## Ca6Zn2In in P-62m
r²SCAN+rVV10, from the optical spectrum results
plasma energy of the free electrons: 2.40 eV

## D022 HfAl3
DFT (r2SCAN) results
volume: 17.0 Å³ per atom

## Cu2CdSnTe3S in Cm
hybrid DFT (HSE06) results
theoretical band gap: 0.73 eV

## Ca4BiBr5 in C2/m
hybrid DFT (HSE06) results
theoretical least direct gap: 1.99 eV
density: 3.66 g/cm³
energy above competing phases: 27 meV/atom

## MgHgSeS in P3m1
AMSET without the carriers' screening of phonons (r²SCAN's bands fitted to HSE06's, with spin-orbit coupling) results
share of polar phonons in the pure crystal's scattering of holes at 900 K: 96 %
ratio of the best axis's peak power factor with holes at 900 K by AMSET to the worst axis's at that doping: 2.4
peak power factor with holes at 900 K by AMSET along the best axis: 11.1 μW/(cm K²)
conductivity with 10¹⁹ holes per cm³ at 900 K by AMSET: 4 S/cm
mobility with 10¹⁹ holes per cm³ at 900 K by AMSET: 2 cm²/(V s)

## Li2Zn3F8 in P4_332, temperature: 300
DFT (r2SCAN) results
lattice thermal conductivity along c at 300 K by the Boltzmann equation in r2SCAN: 2.70 W/(m K)

## CsCl-type AgF
PBE0, of the electrons alone, at long wavelengths results
birefringence: 0.000
refractive index: 1.937
experiment: AgF (Fm-3m): refractive index = 1.73

## Magnéli phase V6O11, gap: HSE06, wavelength: 193, period: 100, width: 30, height: 250
r²SCAN+rVV10, with independent particles results
film's refractive index n at 193 nm: 2.15
film's extinction coefficient k at 193 nm: 1.22

## Ruddlesden-Popper Ba2SnO4 in I4/mmm
r²SCANh results
volume: 16.3 Å³ per atom
experiment: volume = 16.17 Å³/atom (diffraction)

## BiAuO2 in P21/m
DFT (r2SCAN) results
energy of formation: -0.82 eV per atom

## BeSiSb2 in I-42d, (101) surface
DFT (r2SCAN) results
surface energy: 0.83 J/m²

## Ag2TeS3 in Cc
AMSET without the carriers' screening of phonons (r²SCAN's bands fitted to HSE06's, with spin-orbit coupling) results
mobility of electrons at 600 K by AMSET: 10 cm²/(V s)
peak power factor with electrons at 600 K by AMSET: 9.4 μW/(cm K²)
Seebeck coefficient with 10¹⁹ electrons per cm³ at 600 K by AMSET: -439 μV/K
peak figure of merit with electrons at 600 K for an assumed lattice: 0.46
mobility of electrons at 600 K by AMSET along the second-best axis: 12 cm²/(V s)
rate at which polar phonons scatter electrons in the pure crystal at 600 K: 173.1 per ps

## Ti4NbCo5 in P4/mmm
DFT (r2SCAN) results
width of the hyperbolic range of photon energy: 0.00 eV
chroma C*: 4
lightness L*: 75
redness a*: 2
yellowness b*: -4
least plasma energy over polarisations: 2.90 eV

## LaNi2Si in Cmcm
DFT (r2SCAN) results
density: 6.87 g/cm³
energy above competing phases: 40 meV/atom
cohesive energy: 5.10 eV/atom
states at Fermi level: 0.67 per eV per atom

## Sr3(BO3)As in P6_3/mmc
r²SCAN+rVV10 results
lattice thermal conductivity along a at 300 K by the Boltzmann equation in r2SCAN: 3.35 W/(m K)
lattice thermal conductivity along b at 300 K by the Boltzmann equation in r2SCAN: 3.35 W/(m K)
lattice thermal conductivity along c at 300 K by the Boltzmann equation in r2SCAN: 2.91 W/(m K)
free path beyond which half of the heat is carried at 300 K by the Boltzmann equation in r2SCAN: 22.8 nm
mean lattice thermal conductivity with one isotope of each element at 300 K by the Boltzmann equation in r2SCAN: 3.26 W/(m K)
share of the heat-carrying phonons' scattering that is by four-phonon collisions at 300 K by the Boltzmann equation in r2SCAN: 6.9 %

## ζ-Nb2O5(111) surface
DFT (r2SCAN) results
surface energy: 0.78 J/m²